formula & symmetry & case & method & remark & top optical phonon [cm⁻¹] & observed \\
\hline
ε-elemental iron & - & -0.75% biaxial strain in the (11-20) plane & PET-OMat-S (machine-learned potential) & without LO-TO splitting & 313 & - \\
Co2 La1 N2 Sr1 & P-4m2 & - & GGA-PBEsol & without LO-TO splitting & 799 & - \\
Cd2 O6 Sb1 Y1 & R3 & - & SevenNet-0 (machine-learned potential) & without LO-TO splitting & 655 & - \\
ordered Cs1.5K0.5Se & P-4m2 & - & r²SCAN & without LO-TO splitting & 107 & - \\
Pb2 Si3 & C2/m & - & GGA-PBEsol & without LO-TO splitting & 471 & - \\
C1 Hf2 Si1 & P63/mmc & - & GGA-PBEsol & without LO-TO splitting & 596 & - \\
Li1 Na2 S4 Sb1 & P-42m & - & r²SCAN & without LO-TO splitting & 412 & - \\
GaY2ScN4 & Cm & - & GGA-PBEsol & without LO-TO splitting & 602 & - \\
Rb4MgP2 & R-3m & - & LDA & without LO-TO splitting & 471 & - \\
beta-As2Te3 & R-3m & +0.8% biaxial strain in the (0001) plane & LDA & without LO-TO splitting & 193 & unstrained As2Te3 (R-3m): highest zone-centre phonon = 198.3 cm⁻¹ (powder, 295 K, Raman scattering) \\
Cl6 Cs1 Ga1 Pb1 & P312 & - & GGA-PBEsol & without LO-TO splitting & 267 & - \\
NaLuSe2 & R-3m & - & GGA-PBEsol & without LO-TO splitting & 186 & - \\
ordered Mg0.5Cd0.5O & I-42d & - & GGA-PBEsol & without LO-TO splitting & 539 & - \\
tetragonal hafnium dioxide & - & -2.4% biaxial strain in the (100) plane & r²SCAN & without LO-TO splitting & 699 & unstrained HfO2 (P21/c): highest zone-centre phonon = 773 cm⁻¹ (Raman scattering) \\
tetradymite-type Bi2Se2Te & - & +3.6% shear strain between [1-100] and [11-20] & HSE06+D3(BJ) & without LO-TO splitting & 181 & unstrained Bi2Se2Te (rhombohedral tetradymite-type, R-3m): highest zone-centre phonon = 159 cm⁻¹ (300 K, polarised micro-Raman) \\
Ga1 In1 Mg1 Se2 Te2 & C2 & - & GGA-PBEsol & without LO-TO splitting & 256 & - \\
Ba2 O5 Sb2 & P21/c & - & r²SCAN & without LO-TO splitting & 657 & - \\
Al1 Ga2 N2 Sb1 & P3m1 & - & GGA-PBEsol & without LO-TO splitting & 651 & - \\
ordered GaAs0.5Sb0.5 & P3m1 & at 4 GPa & GGA-PBEsol & without LO-TO splitting & 272 & - \\
As1 Hf1 Ni1 & P63/mmc & - & PET-OMat-S (machine-learned potential) & without LO-TO splitting & 331 & - \\
ordered Rb0.5Li0.5Br & Immm & at 1.5 GPa & r²SCAN & without LO-TO splitting & 400 & - \\
Ir1 Si2 & Cmce & - & GGA-PBEsol & without LO-TO splitting & 454 & - \\
Ag2 Ba2 F2 Se1 Te1 & P4mm & +1.5% biaxial strain in the (100) plane & HSE & without LO-TO splitting & 246 & - \\
Al2 Fe7 & P-3m1 & - & EAM (force field) & without LO-TO splitting & 332 & - \\
As4 Ca1 Mg5 & P-3m1 & - & GGA-PBEsol & without LO-TO splitting & 282 & - \\
Hf3Co & P4/mmm & - & GGA-PBEsol & without LO-TO splitting & 147 & - \\
Ga1 Ge1 V4 & P4/mmm & +1% biaxial strain in the (001) plane & SevenNet-l3i5 (machine-learned potential) & without LO-TO splitting & 299 & - \\
Li2GeSSe2 & Imm2 & - & GGA-PBEsol & without LO-TO splitting & 374 & - \\
Cl4 Te1 W1 & P-1 & - & HSE06+D3(BJ) & without LO-TO splitting & 387 & - \\
Al3 As1 In1 P3 & P3m1 & on the lattice of GaAl3P3As & GGA-PBEsol & without LO-TO splitting & 478 & - \\
As1 Ga1 Ni6 & P4/mmm & - & GGA-PBEsol & without LO-TO splitting & 293 & - \\
orthorhombic copper germanium selenide & Imm2 & -1% biaxial strain in the (010) plane & r²SCAN & without LO-TO splitting & 272 & - \\